Calculated properties

Ag3S4V (Pmc2_1) by r2SCAN+rVV10 → formation enthalpy -0.47 eV per atom
η-Co3Mo3N by DFT-r2SCAN → density ρ 9.52 g/cm^3, atomisation energy per atom 5.27 eV per atom, DOS(E_F) 0.644 per eV per atom
Co(SCN)2 (C2/m), (001) surface by the study of adsorption in HSE06 (starting from r2SCAN+rVV10's structures) → adsorption energy E_ads of CO calculated with the HSE06 hybrid functional 0.00 eV
O4Sc2Y (Cmcm), (023) facet by DFT-r2SCAN → vacuum work function 3.53 eV
La2MoO6 (C2/c) by r2SCAN+U → shear modulus G 48 GPa, modulus of elasticity in tension 123 GPa
TlSr16Bi8Sc6RhO48 (P-1) by r2SCANh → total magnetic moment per atom 0.00 μB per atom
GaMo3Si5 (C2), (001) facet by RPBE → E_ads(O) from RPBE -0.66 eV, E_ads(C) from RPBE 1.76 eV, carbon adsorption energy minus oxygen adsorption energy calculated with the RPBE functional 2.42 eV
SiTe3Y (P-1) by G0W0 with spin-orbit coupling → calculated bandgap 2.40 eV
Cu2O2Sr (I4_1/amd), (100) facet by DFT-r2SCAN → γ_surf 0.74 J m-2
thallium(I) tungstate (Tl2WO4) (P2_12_12_1) by r2SCAN+rVV10 → density ρ 8.19 g/cm^3, energy above the convex hull of competing phases 6 meV per atom, atomisation energy per atom 5.25 eV per atom; vs observed: Tl2WO4 (hexagonal): density 7.854 g/cm³
Ba4CrFe3O32S8 (P-1) by r2SCAN+U → shear modulus G 28 GPa, modulus of elasticity in tension 68 GPa
HfPbS3 (Pnma), (101) facet by DFT-r2SCAN → γ_surf 0.51 J m-2
Rb2K4Mg3Si3Te6Se6 (P-421m) by DFT-HSE06 → calculated minimum direct energy gap 2.24 eV, calculated band gap including spin-orbit coupling 2.08 eV
Mg3Sc2Al8Te8S10 (P-3m1) by HSE06+D3 → formation enthalpy -1.13 eV per atom
Ca7Ge12O32Sn (Cm), gap: HSE06, wavelength: 589, thickness: 500 by r2SCAN with independent particles and HSE06's gap → spread of the absorption onset energy E_onset between polarisations 0.07 eV, α at λ = 589 nm 0.00 per μm, photovoltaic efficiency limit for an absorber thickness of 500 nm 1.3 %, high-frequency dielectric constant ε_∞ in the independent-particle approximation 3.51, Abbe no. 29.7
In2Ni4O12RhRu (R3) by DFT-r2SCAN → energy above the convex hull of competing phases 66 meV per atom, atomisation energy per atom 4.70 eV per atom
PtTa (Pmma), (001) facet by DFT-r2SCAN → vacuum work function 5.10 eV
BaCuKO6Te (Imm2) by r2SCAN+rVV10 → density ρ 4.86 g/cm^3, energy above the convex hull of competing phases 119 meV per atom, atomisation energy per atom 4.27 eV per atom
K4Mn15Se21 (C2/m) by DFT-r2SCAN → formation enthalpy -0.93 eV per atom
Ag4ScSn3Te8 (R-3m), (11-23) facet by DFT-r2SCAN → γ_surf 0.34 J m-2
lanthanum oxynitrate (LaO(NO3)) (R32) by DFT-r2SCAN → density ρ 4.65 g/cm^3, energy above the convex hull of competing phases 28 meV per atom, atomisation energy per atom 5.15 eV per atom
Ag2Cs3LiS2Te (P2_1/m), (001) facet by HSE06, as a correction to r2SCAN+rVV10 → HSE06 ionization potential 1.76 eV, EA (HSE06, most stable surface) -0.40 eV
MgO2Zn (I4_1/amd), start: r²SCAN by GW (G0W0 from r2SCAN) → calculated bandgap 4.51 eV; vs observed: MgO2Zn (alloy, P63mc): band gap 4.5 eV (film)
Ga2Hg2Pt2Rh (I4/mmm) by DFT-PBEsol → density ρ 15.26 g/cm^3, energy above the convex hull of competing phases 91 meV per atom, DOS(E_F) 0.36 per eV per atom
BeCu (P2_13) by DFT-r2SCAN → density ρ 6.16 g/cm^3, energy above the convex hull of competing phases 82 meV per atom, atomisation energy per atom 3.88 eV per atom, DOS(E_F) 0.30 per eV per atom
GeHfNa2O5 (P4/nmm) by r2SCAN+rVV10 → density ρ 5.32 g/cm^3, energy above the convex hull of competing phases 36 meV per atom, atomisation energy per atom 5.60 eV per atom
Fe2Ga2La2O13Sr4 (Cmmm) by r2SCAN+U → maximum local magnetic moment 3.75 μ_B, J_s 0.00 T, energy of the lowest non-ferromagnetic order relative to the ferromagnetic state -12.9 meV per magnetic atom
GeSb3Ti5 (P6_3/mcm) by DFT-PBEsol → formation enthalpy -0.66 eV per atom
Ba2BiI2K (R-3m) by r2SCAN+rVV10 → mean atomic volume 45.8 Å³/atom
O6RuTi2 (P4_2/mnm), (110) facet by DFT-r2SCAN → E_ad (intact CH4, r2SCAN) -0.40 eV
AlBaPd4Si2 (P4/mmm), (001) facet, alternative termination by DFT-r2SCAN → γ_surf 0.90 J m-2
AlInSSe (C2/c) by DFT-HSE06 → calculated bandgap 2.15 eV